First-principles data

tetragonal CdZnGe2As4 (I-4) / HSE06 / calculated band gap: 0.71 eV
rhombohedral Ge9C(11-20) surface (R3m), 3.9 Å film / r2SCAN / ionization energy: 4.92 eV
hexagonal Ti2Mn3Si(10-10) surface (P63/mmc), 4.1 Å film / PBEsol+DMFT / largest lasting moment of a d shell in the paramagnet: 3.184 μB / largest instantaneous moment of a d shell: 3.399 μB
monoclinic Sc2Ge3Te6 (Cm) / r2SCAN / density of states within about 0.4 eV of the Fermi level: 0.199 states/eV per atom
orthorhombic Mg2PN3 (Cmc21), Co_P center, 8.33% Co / DD-r2SCANH / calculated widest gap near the Fermi level: 3.373 eV / calculated gap between filled and empty levels: 3.373 eV; vs measured: undoped Mg2PN3 (Cmc21): band gap 5.3 eV (powder, N K-edge X-ray emission and absorption spectroscopy)
ScTiCu4Al2 (Fddd), Lu substituting for Sc, 1 in 4 / HSE06 / density of states within about 0.4 eV of the Fermi level: 0.248 states/eV per atom
orthorhombic Cu2SiTe3 (Imm2) / HSE06 / calculated band gap: 0.00 eV
hexagonal Nb3Se4 (P63/m) / r2SCAN / volume: 22.0 Å³/atom; vs measured: volume 21.48 Å³/atom (diffraction)
full-Heusler TiCo2Ga, Zr_Ti center, 1 in 8 / MACE-MPA-0 (machine-learned potential) / substitution energy: 0.51 eV
triclinic BiSbP2S2 (P1) / mTASK / calculated band gap: 1.67 eV
Fe3Al (Fm-3m), Sb substituting for Fe (next to 8 Fe), 1 in 24 / PET-OMat-S (machine-learned potential) / substitution energy: 1.04 eV
Mg2Ir5B2Ge (P4/mbm), C substituting for B, 1 in 8 / PET-OMat-S (machine-learned potential) / substitution energy: 2.40 eV
SrZn4Si3 (P4/mmm), neutral Si-on-Zn antisite, 32-atom cell / r2SCAN / mean outward shift of the defect site's first shell of neighbours: -0.034 Å / largest shift of a host atom: 0.119 Å
monoclinic arsenic selenide (C2/m), Au_As center (6-fold site), 1 in 12 / HSE06 (remark: doubtful: it includes the strain energy of another functional's geometry) / substitution energy: 0.28 eV
monoclinic Pt4AuSn(001) surface (P21/m), 20.8 Å film / rMS-RPBEl / calculated band gap: 0.00 eV
orthorhombic AgInBi (Immm) / LDA / density of states within about 0.2 eV of the Fermi level: 0.399 states/eV per atom
monoclinic Mg5Ag6Al (C2/m), neutral Mg_Ag center (next to 6 Ag, 2 Al and 6 Mg), 24-atom cell / HSE06 / density of states within about 0.4 eV of the Fermi level: 0.239 states/eV per atom
YAgS2 (P-421m), (001) surface, 16.3 Å film / HISS / ionization energy: 6.05 eV
tetragonal FeCo5Al4 (P4/mmm) / PET-OMat-S (machine-learned potential) / volume: 11.6 Å³/atom
VHfNbC3 (P3m1), (11-20) surface, 7.8 Å film / HSE12s / work function: 3.65 eV
γ-magnesium orthosilicate, Sn_Mg center, 1 in 16 / r2SCAN+rVV10 / substitution energy: 6.94 eV
NP-LaPdSn(001) surface, 15.8 Å film / MS-PBEl / density of states within about 0.2 eV of the Fermi level: 0.627 states/eV per atom
Nb4N5 (I4/m) / HSEsol / density of states within about 0.4 eV of the Fermi level: 0.158 states/eV per atom
tetragonal La6AlBi (P4/mmm), neutral Va_La center (next to 2 Al, 2 Bi and 8 La), 32-atom cell, from the pure elements / PBEsol / formation energy: 1.15 eV